First-principles data

Within SevenNet-l3i5+D3(BJ) (machine-learned potential), hexagonal trilithium phosphide (P63/mmc) is found to have a V/N of 13.8 Å^3/atom. As measured, it has a volume of 14.63 Å³/atom (167 K, diffraction). Within RPBE, the (001) surface of CoNi2Si6 (Immm) (17.0 Å film) is found to have a workfunction of 4.58 eV. Within PBEsol, Ba3ZrTi2O9 (P-3m1) is found to have a lattice constant a of 5.710 angstrom, a cell length c of 7.003 angstrom, a theoretical density of 6.239 g/cm³, a mean distance to the closest neighbouring atom of 2.155 angstrom and an average distance between Ba and its 12 nearest neighbours of 2.857 angstrom. Within revPBE, a neutral Ga vacancy (next to 1 As and 3 P) in Ga3P2As (P3m1) (24-atom cell, from the pure elements) (remark: doubtful: it includes the strain energy of another functional's geometry) is found to have a defect formation energy of 3.18 eV. The (001) facet of anticotunnite disodium sulfide (8.3-Å-thick slab) was studied in PBEsol, where its VBM depth below vacuum equals 3.79 eV. A freestanding sheet of antimony tritelluride (Sb2Te3) (Pnma) (1-layer slab) was studied in PBE+D3(BJ), where its conduction band minimum below the vacuum level equals 4.00 eV. Within LDA, a freestanding sheet of Hf2ZrS6 (R-3) (1-layer slab) is found to have a CBM effective mass of 0.40 mₑ. Within HSE06@PBE, the (010) facet of ordered Hf0.5Zr0.5O2 (P21/m) (3.6-Å-thick slab) is found to have a theoretical band gap of 5.46 eV. Within revPBE, TiMoN2 (P-3m1) (remark: doubtful) is found to have a density of states within about 0.2 eV of the Fermi energy of 0.269 states/eV per atom and an average Fermi velocity of 3.489 10⁵ m/s. A freestanding sheet of SbVC2 (R3m) (1-layer slab) was studied in PBE+D2 (remark: doubtful: it includes the strain energy of another functional's geometry), where its E_form equals 0.80 eV atom⁻¹. Within PBE+D3(BJ), a freestanding sheet of germanium disulphide (GeS2) (P42/nmc) (1-layer slab) is found to have a mean distance to the closest neighbouring atom of 2.247 angstrom, a thickness between the outermost atoms of 2.853 angstrom and a lattice constant a of 3.472 angstrom. Co substituting for Ni in PtNiSi2 (Pmn21) (1 in 8) was studied in LDA, where its lattice constant a equals 3.473 angstrom, its b equals 5.286 angstrom, its cell length c equals 5.724 angstrom, its mean distance between the dopant and its 10 nearest neighbours equals 2.528 angstrom and its relative variation of the volume per atom equals -0.283 %. A freestanding sheet of GST-124 (GeSb2Te4) was studied in PBEsol, where its lattice constant a equals 4.215 angstrom and its thickness between the outermost atoms equals 10.75 angstrom. ordered Ga0.4Al0.6P0.6As0.4 (Imm2) was studied in LDA (remark: doubtful), where its CBM effective mass equals 0.39 mₑ. The (010) facet of marcasite-type osmium diphosphide (Pnnm) (8.8-Å-thick slab) was studied in PET-MAD-S 1.6 (machine-learned potential), where its E_surf equals 2.20 J/m². Within PBEsol, RhSn (P213) (remark: doubtful) is found to have a density of states within about 0.2 eV of the Fermi energy of 0.242 states/eV per atom.